Calculated properties

cubic perovskite BaZrS3 was studied in PBEsol, where its V/N equals 25 Å³ per atom.

Within PET-OMat-S (machine-learned potential), HfRhNiCu [No. 47] ((001) plane strained biaxially by +1.6%, remaining dimensions unchanged) is found to have a lowest ω_opt(Γ) (< 0 if imaginary) of 124.4 1/cm.

Within HSE06, Mn2NiGe [No. 123] is found to have an average DOS within approximately ±0.4 eV of the Fermi level of 0.343 states/eV per atom, a spin polarization near EF of -21.02 % and a largest atomic spin magnetic moment of 4.220 μB.

gamma-TiCu (sheared by +4.5% between the [100] and [001] axes) was studied in HSE06, where its computed band gap equals 0.0 eV.

Within PBEsol, Cd3Zn3SeTe5 [P3m1] (+2% uniaxial strain along [0001]) is found to have a V/N of 30 Å³ per atom.

Ba6Sr2MgCa3 [No. 44] (+1.5% uniaxial strain parallel to [100]) was studied in PBEsol (remark: without LO-TO splitting), where its top zone-centre optical mode equals 129 1/cm.

Within HSE06, Ba2AuSi [No. 160] (remark: doubtful: it includes the strain energy of another functional's geometry) is found to have an E_form of -0.5 eV atom⁻¹.

WMoPt2 [No. 25] was studied in PBEsol, where its compression modulus equals 317 GPa.

Within PBEsol, Hf2ZrNbN4 [No. 99] is found to have a compression modulus of 287 GPa.

Rb2LiBi [No. 63] ((001) in-plane biaxial strain of -1%) was studied in LDA, where its elastic strain energy equals 0.760 meV atom⁻¹ and its mean in-plane stress σ∥ (positive = tensile) equals -0.294 GPa.

RbCs2K2F5 [No. 12] was studied in HSE06, where its G_VRH equals 12.87 GPa, its Young's modulus (Voigt–Reuss–Hill average) equals 32.94 GPa, its maximum phonon frequency at Γ (simulation cell) equals 242.3 1/cm, its mixing energy relative to RbK4F5 and RbCs4F5 in the C2/m structure equals 16.60 meV atom⁻¹, its Poisson's ratio (Voigt–Reuss–Hill average) equals 0.280 and its polycrystalline longitudinal sound velocity equals 3.369 km s⁻¹.

Within DD-r²SCANH, Hf3SnO8 [No. 71] is found to have a computed lowest direct band-gap energy E_dir of 5.508 eV.

Measurements on In2Si2O7 (C2/m) find a volume of 11.89 Å³/atom (300 K, diffraction). pyrochlore In2Si2O7 was studied in r²SCAN+D3(BJ)-ATM, where its V/N equals 9 Å³ per atom.

Within MACE-MPA-0 (machine-learned potential), Al5P2As2Sb [No. 160] is found to have an E_form of -0.4 eV atom⁻¹.

Within PBEsol, Ti2ZnN [No. 194] is found to have a V/N of 13 Å³ per atom.

Y3B2 [No. 166] was studied in r²SCAN+rVV10, where its E_form equals 0.1 eV atom⁻¹.

Within HSE06, AlLa2Y [No. 123] (cell parameters taken from MgLa2Y) is found to have a computed band gap of 0.0 eV.

Within HSE06, Ba2NF [R-3m] (at 2 GPa) is found to have a computed band gap of 1.8 eV.

Within PBEsol, Pb2HgZnTe4 [No. 25] is found to have a V/N of 38 Å³ per atom.

CsPdO6Cl [No. 149] was studied in PBEsol, where its V/N equals 15 Å³ per atom.

As measured, SrAl2O4 (P21) at ambient pressure has an optical gap of 6.5 eV (onset of fundamental absorption in VUV spectra). SrAl2O4 [No. 62] (2.5 GPa) was studied in HSE06, where its computed band gap equals 6.3 eV.

CsRbZnSe [No. 216] was studied in revM11, where its computed band gap equals 6.8 eV.

Within r2SCAN, HfSnO4 [No. 65] is found to have an elastic-constant Debye temperature TD of 517.9 K.

MgIr2Al3 [No. 123] was studied in r2SCAN, where its E_form equals -0.7 eV atom⁻¹.